PBE+D3(BJ) predicts that a freestanding sheet of ZrSSe [P3m1] (5 layers) has a direction-averaged hole mass mh (harmonic mean) of 0.219 m_e.
SevenNet-0 (machine-learned potential) predicts that neutral C_i in NbC [F-43m] (32-atom cell, Nb-rich) has a ΔEf of 0.96 eV.
DFT-PBEsol predicts that Si_Al in CuPt-ordered GaAlAs2 (1 in 7) (remark: doubtful) has a ΔE_sub of 1.67 eV.
rev-vdW-DF2 predicts that Ti2CTeSe [Cmcm] has an alloy formation enthalpy from the I4/mmm parent compounds Ti2CTe2 and Ti2CSe2 of 4.998 meV per atom.
DFT-PBEsol gives SrHfSbBi (11-20) [R3m] (8.5 Å film) an electron affinity (EA) of 3.70 eV.
MS2 predicts that a (001) film of ZrC (about 9 Å thick) has an average DOS within approximately ±0.2 eV of the Fermi level of 0.137 states/eV per atom.
BKS (force field) predicts that stishovite (SiO2) [P42/mnm] has a V/N of 7.6 Å³ per atom. In experiments on it, the volume is 7.75 Å³/atom (diffraction).
DFT-PBE gives Ir_Pt (4-fold site) in LaPt2GeSi [P4/nmm] (25% Ir) an average DOS within approximately ±0.4 eV of the Fermi level of 0.499 states/eV per atom.
PET-OMat-S (machine-learned potential) predicts that HfZrV2H8 [R-3m] (remark: doubtful: the cell and its end members may not have kept one structure) has an alloy formation enthalpy from the R-3m parent compounds ZrVH4 and HfVH4 of -0.067 meV per atom.
DFT-r2SCAN gives D022 VNi3 (1 0 0) (7.1 Å film) an E_vac − EF of 4.80 eV.
PBE+D3(BJ) predicts that Li2AgSb (1 0 0) [Cmcm] (4.0 Å film) (remark: doubtful: it includes the strain energy of another functional's geometry) has a surface energy γ of 0.73 J/m^2.
DFT-PBEsol gives TaSiC2 (10-10) [P63mc] (11.1 Å film) an average DOS within approximately ±0.2 eV of the Fermi level of 0.286 states/eV per atom.
DFT-PBE gives the (100) surface of Al3Sb2P [I-4m2] (4.2 Å film) an average nearest-neighbour interatomic distance of 2.486 Å, a slab thickness between the outermost nuclei of 3.893 Å and a minimum distance between any two atoms of 2.297 Å.
PBE0 predicts that neutral V_S (site 1 of 2) in 4H-ZnS (32-atom cell) has a calculated width of the largest electronic gap close to EF of 3.251 eV and a calculated E_LUMO − E_HOMO of 3.251 eV. Experiment gives undoped ZnS (4H, P63mc) a band gap of 3.85 eV.
r2SCAN+D3(BJ) predicts that SiSn (0 1 0) [Amm2] (10.7 Å film, hydrogen-capped) has an ionization potential (IP) of 4.26 eV.
DFT-PBE gives CsCl-type RuSi [Pm-3m] (remark: doubtful) an average DOS within approximately ±0.4 eV of the Fermi level of 0.163 states/eV per atom.
DFT-PBEsol predicts that CaZn3O4 (0 1 0) [Amm2] (7.8 Å film) (remark: doubtful: the cell's symmetry or starting geometry may have kept it from a lower structure) has a surface energy γ of 2.35 J/m^2.
DFT-PBE predicts that a (110)-oriented film of TiN (about 9 Å thick, with Cr for the outermost Ti) has an average DOS within approximately ±0.2 eV of the Fermi level of 0.538 states/eV per atom and a spin polarization near the Fermi level of 29.48 %.
HSE06@PBE predicts that a freestanding sheet of BiSb3Se2Te4 [Pm] (2 layers) has an ionization potential (IP) of 4.88 eV.
PET-OMat-S (machine-learned potential) gives the (0001) surface of Ga [R-3m] (12.3 Å film) a surface energy γ of 0.67 J/m^2. As measured, Ga (Cmce) has a mean surface energy of 0.77 J/m² (293 K).
DFT-PBE gives CaZn2As2 [P-3m1] a V/N of 21.4 Å³ per atom. Experiment gives it a volume of 21.03 Å³/atom (diffraction).
mBJ predicts that Zn2Cd2S2SeTe [Pm] has a direction-averaged hole mass mh (harmonic mean) of 0.454 m_e.
LAK predicts that V3Mn3Sn2 [P-6m2] (remark: doubtful) has a net magnetic moment μ of 0.83 μ_B/atom.
AM05 predicts that PdSe [P63/mmc] has an average DOS within approximately ±0.2 eV of the Fermi level of 0.461 states/eV per atom and a Fermi-surface average of vF of 4.856 10⁵ m/s.
DFT-PBEsol predicts that a freestanding sheet of HfZr3Sn4Te16 (remark: doubtful: it includes the strain energy of another functional's geometry) has a mixing energy relative to isostructural ZrSnTe4 and HfSnTe4 sheets of -0.181 meV per atom.
PET-MAD-S 1.6 (machine-learned potential) gives CaBeZnGe2 [P4/nmm] an elastic tensor component C44 of 42.91 GPa.
DFT-PBEsol gives InAl3GaSb5 [Pm] a direction-averaged hole mass mh (harmonic mean) of 0.116 m_e and an alloy formation enthalpy from the R3m parent compounds InGa4Sb5 and InAl4Sb5 of 1.878 meV per atom.
DFT-r2SCAN predicts that HfZrTiN3 [P3m1] has a cell length a of 3.159 Å and a c-axis lattice parameter of 7.693 Å.
DFT (LDA) gives AlVTe4 [P2/m] (remark: doubtful: it includes the strain energy of another functional's geometry) a formation energy of -0.25 eV per atom.
DFT-PBEsol gives Li_Zn in ZnGaAlO4 [Imma] (1 in 4) a maximum site-projected spin moment of 0.101 Bohr magnetons.
optB88-vdW predicts that neutral Te_Se in Li2Cu2SeTe [P4mm] (24-atom cell, from the pure elements) has a ΔEf of 0.54 eV.
PET-OMat-S (machine-learned potential) gives neutral V_F in B1 LiF (32-atom cell, Li-rich) a ΔEf of 0.99 eV.